Crystal, Space group, Case, experiment, Functional, Remark, Result
ordered CaGa₁.₅Al₀.₅, "Cm, #8", -, -, GGA-PBEsol, -, lowest zone-center optical phonon frequency (negative if imaginary) 100.5 cm-1
NbTa₂ZrN₄, "P4mm, #99", "substitutional hafnium on the zirconium site (Hf_Zr), 1 out of 4", -, r²SCAN, -, unit-cell edge length a 3.107 angstrom; lattice parameter c 9.086 angstrom; average nearest-neighbor distance at the 6-coordinate dopant site 2.224 angstrom; volumetric strain based on volume per atom -0.211 %
(110)-oriented Al₅AgCo₄ surface, "P4/mmm, #123", 8.0 Å slab, -, r²SCAN, -, mean nearest-neighbour distance 2.445 angstrom; distance between the top and bottom atomic planes of the slab 6.182 angstrom; minimum interatomic distance 2.359 angstrom
AgSbS, "Pnma, #62", "substitutional oxygen on the sulfur site (O_S), 1 out of 8", -, HISS+SOC, -, computed largest E_g near the Fermi energy 1.024 eV; computed energy separation between the highest filled and lowest empty states 1.024 eV
(001)-oriented Cu₂NiLa surface, "P1̄, #2", 18.0 Å slab, -, r²SCAN, -, E_vac − E_F 3.9 eV
W₃NbS₃Se₅, "Pm, #6", "neutral sulfur vacancy (V_S) (site 3 of 3), relative to the pure elements, supercell of 24 atoms", -, HSE, doubtful: it includes the strain energy of another functional's geometry, E_form 3.6 eV
β-YPS, "C2/m, #12", "substitutional germanium on the oxygen site (Ge_O) (site 3 of 3), 14.3% Ge doping", -, HSE, -, computed largest E_g near the Fermi energy 2.154 eV; computed energy separation between the highest filled and lowest empty states 2.154 eV
AlPt₂MgBa, "I4̄m2, #119", -, -, r²SCAN, -, mean density of states in a window of roughly ±0.4 eV centred on E_F 0.429 states/eV per atom
CdBa, -, "(110) slab, ~9 Å thick, outermost Ba replaced by Y", -, HSE, -, mean density of states in a window of roughly ±0.2 eV centred on E_F 0.695 states/eV per atom
In₃Sc₂, "P4/m, #83", -, -, HSE, doubtful: it includes the strain energy of another functional's geometry, formation energy from the elements -0.5 eV/atom
MnLu₂Se₄, "I4₁/amd, #141", "substitutional hafnium on the lutetium site (Hf_Lu), 1 out of 8", -, r²SCAN, "doubtful: the moment doesn't fit the electron count, so bands are partly filled on this k-mesh", net spin magnetic moment per cell 20.56 μ_B; maximum local spin moment 4.377 μ_B
SrCaPd2CuGe3, P1, -, -, r²SCAN, -, mean interatomic distance between strontium and its 14 nearest neighbouring atoms 3.299 angstrom
Ca4Pt3, R-3m, "(10-11) surface, 4.1 Å film", -, r²SCAN, -, computed band gap 0.0 eV
Sc₅N₄, "R3̄m, #166", "substitutional phosphorus on the nitrogen site (P_N) (site 1 of 2), 25% P doping", -, r²SCAN, -, mean density of states in a window of roughly ±0.4 eV centred on E_F 0.335 states/eV per atom
(001)-oriented AlAu₂ surface, "Pnma, #62", 13.3 Å slab, -, r2SCAN+SOC, -, mean density of states in a window of roughly ±0.2 eV centred on E_F 0.315 states/eV per atom
4H-Ag, P63/mmc, "(11-20) surface, 7.2 Å film", Ag (Fm-3m): mean surface energy 1.12 J/m² (at the melting point), r²SCAN, -, surface energy σ 1.0 J m-2
(100)-oriented IrYSi₃ surface, "I4mm, #107", 4.2 Å slab, -, r2SCAN+SOC, -, E_vac − E_F 4.5 eV
AgTi₃S₆, "P3̄1c, #163", -, -, r²SCAN, -, unit-cell edge length a 5.951 angstrom; lattice parameter c 12.78 angstrom
(110)-oriented Au₂PtMg₃ surface, "P4/mmm, #123", 6.7 Å slab, -, r²SCAN, -, E_vac − E_F 4.1 eV
Zn₄Ag₃MgBa₂, "P4̄m2, #115", "neutral zinc self-interstitial (Znᵢ), supercell size: 30 atoms", -, LDA, -, mean density of states in a window of roughly ±0.4 eV centred on E_F 0.529 states/eV per atom
AlZr₆As₂, -, "(101̄0) slab, thickness: approx. 13 Å, indexing: ordered cell", -, optB88-vdW, -, mean density of states in a window of roughly ±0.2 eV centred on E_F 1.001 states/eV per atom
Ru₃V₂Nb₃, "Amm2, #38", -, -, MS-PBEl, doubtful: it includes the strain energy of another functional's geometry, formation energy from the elements -0.3 eV/atom
Cd₂BeSeTe₂, "I4̄m2, #119", -, -, GGA-PBEsol, -, elastic stiffness constant C13 42.23 GPa; elastic stiffness constant C33 73.90 GPa; elastic stiffness constant C44 26.16 GPa; Poisson's ratio (Hill) 0.325; polycrystalline P-wave velocity 3.688 km s⁻¹; transverse sound velocity v_t of the polycrystalline aggregate 1.877 km s⁻¹
FeNi5B6, Amm2, "neutral B vacancy (site 2 of 4), 36-atom cell, from the pure elements", -, r²SCAN, -, E_form 0.3 eV
GaZn₂Au, -, "(110) slab, ~7 Å thick, outermost Au replaced by Hf", -, HSE, -, computed band gap 0.0 eV
ordered NbMnNiAl₀.₅Ga₀.₅, "P4̄m2, #115", -, -, LDA, -, mean density of states in a window of roughly ±0.4 eV centred on E_F 0.837 states/eV per atom; formation energy referenced to the F4̄3m phases of NbMnNiAl and NbMnNiGa -0.081 meV/atom
M-yttrium orthotantalate, "C2/c, #15", "substitutional bromine on the oxygen site (Br_O) (3-fold site), 1 out of 16", undoped YTaO4 (C2/c): band gap 5.0 eV (transmittance), DD-PBE0, -, computed largest E_g near the Fermi energy 3.252 eV; computed energy separation between the highest filled and lowest empty states 1.990 eV; net spin magnetic moment per cell 1 μ_B
Ru₁₂Zr₂Si₇, "P6̄, #174", "neutral ruthenium vacancy (V_Ru) (5-fold site), supercell size: 42 atoms", -, GGA-PBEsol, -, mean density of states in a window of roughly ±0.4 eV centred on E_F 0.770 states/eV per atom
Mo₈Nb, "I4/mmm, #139", -, -, r2SCAN+D3(BJ), -, mean density of states in a window of roughly ±0.2 eV centred on E_F 0.499 states/eV per atom
zirconium(IV) oxide, "Pca2₁, #29", "substitutional calcium on the zirconium site (Ca_Zr), 12.5% Ca doping", -, TASK, -, net spin magnetic moment per cell 2 μ_B; maximum local spin moment 0.455 μ_B
stannite copper zinc tin sulphide, -, -, "Cu2ZnSnS4 (I-4): volume 20.02 Å³/atom (293 K, diffraction)", ωB97X, -, atomic volume 20 Å^3/atom
InPd₆V, "P4/mmm, #123", "substitutional molybdenum on the vanadium site (Mo_V), 1 out of 4", -, WC, -, mean density of states in a window of roughly ±0.4 eV centred on E_F 0.683 states/eV per atom; spin polarisation near the Fermi level 35.92 %; net spin magnetic moment per cell 2.737 μ_B; maximum local spin moment 1.026 μ_B